First-principles data

According to MACE-MPA-0 (machine-learned potential), CsCl-type LiAu (space group Pm-3m, No. 221) (+3% biaxial strain parallel to (111)) has an elastic strain energy of 9.860 meV/atom and an average in-plane normal stress (+ tensile, − compressive) of 3.205 GPa.
According to mBJ, trigonal HgZnS$_{2}$ (space group P3m1, No. 156) has a hole effective mass m$_{h}$* harmonically averaged over directions of 0.541 m_0.
At the PBEsol level, tetragonal CaIrSi$_{3}$ (space group I4mm, No. 107) (remark: doubtful: it includes the strain energy of another functional's geometry) shows a ΔE$_{f}$ of -0.68 eV atom⁻¹.
At the PW91 level, K5AgSe3 (space group P-62m) shows a V/N of 37.2 Å³ per atom.
At the PBE level, PtAgCu2 (space group P4/mmm) shows a ΔE$_{f}$ of -0.07 eV atom⁻¹.
According to PBEsol, monoclinic PbSi$_{5}$ (space group C2/m, No. 12) (+3% biaxial strain parallel to (010)) has an elastic strain energy of 17.50 meV/atom and an average in-plane normal stress (+ tensile, − compressive) of 3.772 GPa.
At the PET-MAD-S 1.6 (machine-learned potential) level, monoclinic HfTi$_{5}$N$_{6}$ (space group C2/m, No. 12) (+0.8% biaxial strain parallel to (010)) shows an elastic strain energy of 1.926 meV/atom and an average in-plane normal stress (+ tensile, − compressive) of 3.749 GPa.
At the rVV10 level, rhombohedral GeZrN$_{2}$ (space group R-3m, No. 166) (remark: doubtful: the gap is so narrow that the bands may be inverted) shows an electron band mass of 0.70 m_0.
According to MACE-MPA-0 (machine-learned potential), Cd4HfSnO8 (space group P2/m) has an arithmetic mean of the Voigt and Reuss shear moduli of 43.48 GPa, a VRH Young's modulus of 117.5 GPa, a Poisson's ratio from the Hill-averaged bulk and shear moduli of 0.351, an aggregate compressional wave velocity V$_{P}$ of 4.931 km s⁻¹, a polycrystalline transverse sound velocity of 2.360 km s⁻¹ and a θ$_{D}$ from the mean sound velocity of 333.5 K.
According to PBE, monoclinic Ta$_{2}$Nb$_{2}$CN$_{3}$ (space group Cm, No. 8) (uniaxially strained by +3% along [100]) has a mean density of states in a window of roughly ±0.2 eV centred on E$_{F}$ of 0.354 states/eV per atom, an elastic strain energy of 8.668 meV/atom and a tension-positive uniaxial stress of 8.232 GPa.
At the PBE level, monoclinic TiSnPt$_{2}$S$_{8}$ (space group C2/m, No. 12) shows a ΔE$_{f}$ of -0.54 eV atom⁻¹.
According to LDA, monoclinic HfO$_{2}$ has a V/N of 11.1 Å³ per atom. Experimentally, it has a volume of 11.53 Å³/atom (diffraction).